We ran vdW-DF on Al2 Pt1 Rh1 (P4/mmm, #123) and found that its DOS near EF (about ±0.2 eV) is 0.326 states/eV per atom and its average Fermi velocity is 7.106 10⁵ m/s. When B3 In1 N3 P1 (Amm2, #38) (under an applied pressure of 2 GPa) is calculated with vdW-DF3-opt2, the DOS near EF (about ±0.2 eV) is 0.317 states/eV per atom. When Cu1 Ni1 Y1 (Pmma, #51) (-1% biaxial strain parallel to (100)) is calculated with HSE06, the DOS near EF (about ±0.2 eV) is 0.457 states/eV per atom, the E(ε) − E(0) is 1.000 meV per atom and the average in-plane stress (tensile positive) is -0.984 GPa. When Ti3V2N4 (C2/m) (at 4 GPa) is calculated with r2SCAN+rVV10, the DOS near EF (about ±0.2 eV) is 0.266 states/eV per atom. We ran PBEsol on Ag1 Co7 (Fmm2, #42) (+1% biaxial strain parallel to (001)) and found that its DOS near EF (about ±0.2 eV) is 0.964 states/eV per atom, its spin polarisation near the Fermi level is -67.55 %, its maximum site-projected spin moment is 1.631 μB, its E(ε) − E(0) is 2.528 meV per atom and its average in-plane stress (tensile positive) is 3.642 GPa. When NiSe2 (C2/m) (+3.6% biaxial strain in the (001) plane) is calculated with r2SCAN+rVV10, the DOS near EF (about ±0.2 eV) is 0.538 states/eV per atom. We ran PBEsol on Ni2 Rh3 (R-3m, #166) and found that its DOS near EF (about ±0.2 eV) is 1.650 states/eV per atom, its spin polarisation near the Fermi level is -22.12 % and its maximum site-projected spin moment is 0.505 μB. When MoNi3 (Pmmn) (+2.4% biaxial strain in the (010) plane) is calculated with r2SCAN+rVV10, the DOS near EF (about ±0.2 eV) is 0.665 states/eV per atom, the E(ε) − E(0) is 19.03 meV per atom and the average in-plane stress (tensile positive) is 10.84 GPa. We ran WC on Cr1 Ti5 (Cmmm, #65) and found that its DOS near EF (about ±0.2 eV) is 1.278 states/eV per atom. We ran r2SCAN on N1 Sc1 Sn1 Zr1 (P-6m2, #187) (in the unit cell of ScTiSnN) and found that its DOS near EF (about ±0.2 eV) is 0.286 states/eV per atom. We ran PBEsol on L10 FeNi (P4/mmm, #123) (under an applied pressure of 4 GPa) and found that its DOS near EF (about ±0.2 eV) is 0.634 states/eV per atom, its average Fermi velocity is 4.481 10⁵ m/s, its spin polarisation near the Fermi level is -23.59 % and its maximum site-projected spin moment is 2.468 μB. In experiments on FeNi (alloy, Fm-3m) at ambient pressure, the ordered moment is 2.6 μB (for Fe, neutron diffuse scattering). We ran AM05 on Al2 Ir3 Nb1 (P4/mmm, #123) and found that its DOS near EF (about ±0.2 eV) is 0.285 states/eV per atom. When ZrNb2N (P4/nmm) is calculated with PBEsol, the DOS near EF (about ±0.2 eV) is 0.740 states/eV per atom, the polycrystalline shear modulus in the Voigt-Reuss-Hill approximation is 72.18 GPa, the VRH Young's modulus is 193.8 GPa, the elastic stiffness coefficient c11 is 294.1 GPa, the elastic stiffness coefficient c12 is 161.5 GPa and the elastic stiffness coefficient c13 is 149.2 GPa. We ran r2SCAN on AlB2-type chromium diboride (P6/mmm, #191) (+2% biaxial strain parallel to (0001)) and found that its DOS near EF (about ±0.2 eV) is 0.302 states/eV per atom, its average Fermi velocity is 4.432 10⁵ m/s, its spin polarisation near the Fermi level is 59.07 % and its maximum site-projected spin moment is 2.045 μB. As measured, CrB2 (P6/mmm) has an ordered moment of 0.5 μB (for Cr, in a cycloidal order, by neutron scattering, on a very thin sample). We ran MVS on Sn1 Ta3 (Pm-3n, #223) (+2% biaxial strain parallel to (110)) and found that its DOS near EF (about ±0.2 eV) is 0.831 states/eV per atom. When N3 Sc2 Sn1 (P-3m1, #164) is calculated with PBEsol, the DOS near EF (about ±0.2 eV) is 0.231 states/eV per atom.